Simulation summary

- trigonal Cs₃LaF₆ in P3̄1c, No. 163: r²SCAN heat of formation -3.49 eV atom⁻¹
- monoclinic CONCl in P2₁, No. 4: r²SCAN+D4 heat of formation -0.10 eV atom⁻¹
- tetragonal K₄HfS₄ in P4̄2₁c, No. 114: r²SCAN+rVV10 heat of formation -1.60 eV atom⁻¹
- orthorhombic TiNb₂Bi in Ama2, No. 40: r²SCAN heat of formation -0.08 eV atom⁻¹
- cubic TlF (thallium fluoride) in P2₁3, No. 198: optB86b-vdW heat of formation -1.77 eV atom⁻¹ [measured: TlF (Pbcm): formation enthalpy = -324.7 kJ/mol (298 K)]
- tetragonal CeAlGe in I4₁md, No. 109: r²SCAN heat of formation -0.74 eV atom⁻¹
- LiSc(SO4)2 in P42/m: r²SCAN heat of formation -2.16 eV atom⁻¹
- tetragonal Cs₂CaBr₄ in I4/mmm, No. 139: r²SCAN heat of formation -2.20 eV atom⁻¹
- MgH2F4 in P21/c: rev-vdW-DF2 heat of formation -2.46 eV atom⁻¹
- GeS4 in I-4, no spin: GGA-PBE heat of formation -0.07 eV atom⁻¹
- PbMnSi2O6 in C2/c: r²SCAN+U heat of formation -2.57 eV atom⁻¹
- monoclinic AgP₂ (silver diphosphide) in P2₁/c, No. 14: r²SCAN heat of formation -0.05 eV atom⁻¹ [measured: formation enthalpy = -10.7 kcal/mol (298 K)]
- triclinic CsLuSn₂Se₆ in P1, No. 1: HSEsol heat of formation -0.93 eV atom⁻¹
- monoclinic GdLu₃S₆ in P2₁/m, No. 11: GGA-PBE heat of formation -2.04 eV atom⁻¹
- tetragonal MnFeN₂ in I4̄2d, No. 122: r²SCAN heat of formation -0.33 eV atom⁻¹
- orthorhombic ordered W₀.₅Mo₀.₅Cl₃ in F222, No. 22: r²SCAN+U+rVV10 heat of formation -1.20 eV atom⁻¹
- cubic IrTeCl in P2₁3, No. 198: r²SCAN+D4 heat of formation -0.11 eV atom⁻¹
- LiCa2YO4 in Fmmm: r²SCAN heat of formation -3.15 eV atom⁻¹
- KNaPdC2 in P-3m1: r²SCAN+rVV10 heat of formation 0.02 eV atom⁻¹
- tetragonal TlTaO₂I₂ in P4/mmm, No. 123: r²SCAN+rVV10 heat of formation -1.68 eV atom⁻¹
- KBaMnO3 in P21/m: r²SCAN+U heat of formation -2.19 eV atom⁻¹
- hexagonal Zr₅In₃Ga in P6₃/mcm, No. 193: r²SCAN heat of formation -0.48 eV atom⁻¹
- monoclinic Sc₂O₃ (scandium oxide) in C2/c, No. 15: GGA-PBE heat of formation -3.45 eV atom⁻¹ [measured: Sc2O3 (Ia-3): formation enthalpy = -1908 kJ/mol, or -3.956 eV/atom (298 K, Kubaschewski thermochemical tables)]
- CsNbTe3 in P63mc: r²SCAN heat of formation -0.77 eV atom⁻¹